First-principles data

r2SCAN predicts that CaCuPH (P6_3mc) has a density of states within about 0.2 eV of the Fermi energy of 0.398 states/eV per atom.

r2SCAN predicts that Mo3Co2NiSi3 (P3m1) (+1% uniaxial deformation along [1-100]) has a density of states within about 0.2 eV of the Fermi energy of 0.524 states/eV per atom, a total energy per atom referenced to zero strain of 0.334 meV per atom and a σ_uniaxial (tensile > 0) of 0.953 GPa.

PBEsol+SOC predicts that MoPt3Cu2 (P4/mmm) (+0.5% biaxial strain in the (001) plane) has a density of states within about 0.2 eV of the Fermi energy of 0.670 states/eV per atom.

PBEsol gives Cu3Au-type PtCu3 a density of states within about 0.2 eV of the Fermi energy of 0.489 states/eV per atom.

r2SCAN gives Ru2CoCu5 (P3m1) a density of states within about 0.2 eV of the Fermi energy of 0.621 states/eV per atom, a spin polarisation in the vicinity of the Fermi level of 7.97 % and a largest single-site spin moment (m_max) of 1.894 Bohr magnetons.

HSE06 gives Nb5Sn (Cmmm) a density of states within about 0.2 eV of the Fermi energy of 0.620 states/eV per atom, a G_Hill of 58.38 GPa, an E_Hill of 157.7 GPa, a Poisson's ratio (Hill) of 0.351, an isotropic aggregate VP of 5.370 km s⁻¹ and an isotropic aggregate VS of 2.574 km s⁻¹.

PBEsol predicts that Nb4Ge3 (I4/mmm) (fixed Nb4Sn3 cell) has a density of states within about 0.2 eV of the Fermi energy of 0.713 states/eV per atom.

LDA (VWN) gives ScZrBi (I4/mmm) (-4.5% biaxial (110) strain at constant perpendicular cell length) a density of states within about 0.2 eV of the Fermi energy of 0.962 states/eV per atom.

HISS+SOC gives La3RhPd2Ga3 (P-62m) a density of states within about 0.2 eV of the Fermi energy of 0.422 states/eV per atom.

WC gives Ti2Nb2WRu3 (P4mm) a density of states within about 0.2 eV of the Fermi energy of 0.559 states/eV per atom.

HSE06 gives Hf5In4Al (P4/mmm) a density of states within about 0.2 eV of the Fermi energy of 0.492 states/eV per atom.

SCAN gives Mg2IrCuO6 (R3) a density of states within about 0.2 eV of the Fermi energy of 0.638 states/eV per atom.

LDA (VWN) predicts that Mg4Au3In (P4/mmm) has a density of states within about 0.2 eV of the Fermi energy of 0.307 states/eV per atom.

PBEsol predicts that MoCo4Cu (I422) has a density of states within about 0.2 eV of the Fermi energy of 1.221 states/eV per atom, a spin polarisation in the vicinity of the Fermi level of -46.39 % and a largest single-site spin moment (m_max) of 0.703 Bohr magnetons.

SCAN gives InGaNSb (P3m1) a density of states within about 0.2 eV of the Fermi energy of 0.177 states/eV per atom.

r2SCAN+SOC gives Sc2Nb2Fe2SiGe3 (Cm) (+0.75% (100) biaxial strain) a density of states within about 0.2 eV of the Fermi energy of 0.652 states/eV per atom.

vdW-DF-C09 predicts that SrRuO3 (I4/mcm) (+1.2% biaxial strain in the (100) plane) has a density of states within about 0.2 eV of the Fermi energy of 0.578 states/eV per atom, a spin polarisation in the vicinity of the Fermi level of -15.72 % and a largest single-site spin moment (m_max) of 1.055 Bohr magnetons. Experiment gives unstrained SrRuO3 (Pnma) an ordered moment of 1.4 μB (for Ru, neutron powder diffraction).

BLYP gives ZrNiGe (P4/nmm) a density of states within about 0.2 eV of the Fermi energy of 0.508 states/eV per atom.

r2SCAN+SOC predicts that ScNi2Cd (Fm-3m) has a density of states within about 0.2 eV of the Fermi energy of 0.706 states/eV per atom.

HISS gives Pt2Cu2Mn (R-3m) (remark: not the ground state) a density of states within about 0.2 eV of the Fermi energy of 0.454 states/eV per atom, a spin polarisation in the vicinity of the Fermi level of -25.82 % and a largest single-site spin moment (m_max) of 4.305 Bohr magnetons.

LDA (VWN) gives Ti4CoCu (P4/mmm) a density of states within about 0.2 eV of the Fermi energy of 0.708 states/eV per atom and a largest single-site spin moment (m_max) of 0.001 Bohr magnetons.

optPBE-vdW predicts that Fe3Pt2Pd5 (P4/mmm) has a density of states within about 0.2 eV of the Fermi energy of 0.903 states/eV per atom, a spin polarisation in the vicinity of the Fermi level of -41.06 % and a largest single-site spin moment (m_max) of 3.049 Bohr magnetons.

PBEsol gives a two-dimensional crystal of FeCoPI (both in-plane lattice constants changed by +2%) a density of states within about 0.2 eV of the Fermi energy of 0.682 states/eV per atom.

r2SCAN+rVV10 predicts that CrO (chromous oxide) (P4_2/mmc) (remark: not the ground state) has a density of states within about 0.2 eV of the Fermi energy of 0.273 states/eV per atom, an average electron speed at the Fermi level of 4.861 10⁵ m/s, a spin polarisation in the vicinity of the Fermi level of -33.05 % and a largest single-site spin moment (m_max) of 3.218 Bohr magnetons.